Simulation summary

## FeLi₂C (No. 191)
r2SCAN results
V/N: 11.9 Å³/atom

## Cr₂CuTe₃Br (No. 46)
r2SCAN+rVV10 results
V/N: 24.6 Å³/atom

## CaTlF₅ (No. 125)
r2SCAN results
V/N: 12.1 Å³/atom

## A15 IrTi₃, no spin
r2SCAN results
V/N: 15.6 Å³/atom
experiment: IrTi3 (Pm-3n): volume 15.64 Å³/atom (diffraction)

## Ba₂Cs₃As₂I (No. 129)
PBE results
V/N: 51.0 Å³/atom

## WTl₃O₃F₃ (No. 146)
r2SCAN+rVV10 results
V/N: 17.8 Å³/atom

## CoMnTi (No. 74)
PBE results
V/N: 12.6 Å³/atom

## Tl₂SeBr₄ (No. 139)
r2SCAN+rVV10 results
V/N: 33.8 Å³/atom

## InNi₂Se₃ (No. 166)
PBE results
V/N: 21.3 Å³/atom

## MoFeTlF₆ (No. 119)
r2SCAN+U results
V/N: 15.9 Å³/atom

## CuY₃SiS₇ (No. 173)
r2SCANh results
V/N: 20.1 Å³/atom

## Ga₂YGe₂ (No. 166)
r2SCAN results
V/N: 21.5 Å³/atom

## Mg₂LiKH₆ (No. 12)
HSE06 results
V/N: 14.3 Å³/atom

## cupric fluoride (CuF₂) (No. 33)
r2SCAN results
V/N: 11.3 Å³/atom
experiment: CuF2 (P21/c): volume 11.57 Å³/atom (diffraction)

## Pt₂KO₄ (No. 88)
PBEsol results
V/N: 14.6 Å³/atom

## Bi₂AuTm₆ (No. 189)
r2SCAN results
V/N: 27.2 Å³/atom

## MgNaAs (No. 166)
rev-vdW-DF2 results
V/N: 23.4 Å³/atom
experiment: MgNaAs (P4/nmm): volume 23.26 Å³/atom (diffraction)

## bradleyite (Na₃MgCO₇P)
PBE0 results
V/N: 11.6 Å³/atom
experiment: volume 11.58 Å³/atom (300 K, diffraction)

## NiSe2 (Pa-3), no spin
r2SCAN+rVV10 results
V/N: 17.0 Å³/atom
experiment: NiSe2 (Pa-3): volume 17.67 Å³/atom (diffraction)

## Fe₂ScB₂ (No. 139), no spin
r2SCAN results
V/N: 10.2 Å³/atom

## Sc2Pt2Sn (Immm)
r2SCAN results
V/N: 19.4 Å³/atom

## BeCu₃LuS₄ (No. 7)
r2SCAN results
V/N: 16.9 Å³/atom

## IrSiS (P21/c)
r2SCAN results
V/N: 15.9 Å³/atom

## CuK₃O₂ (No. 136)
r2SCAN results
V/N: 20.9 Å³/atom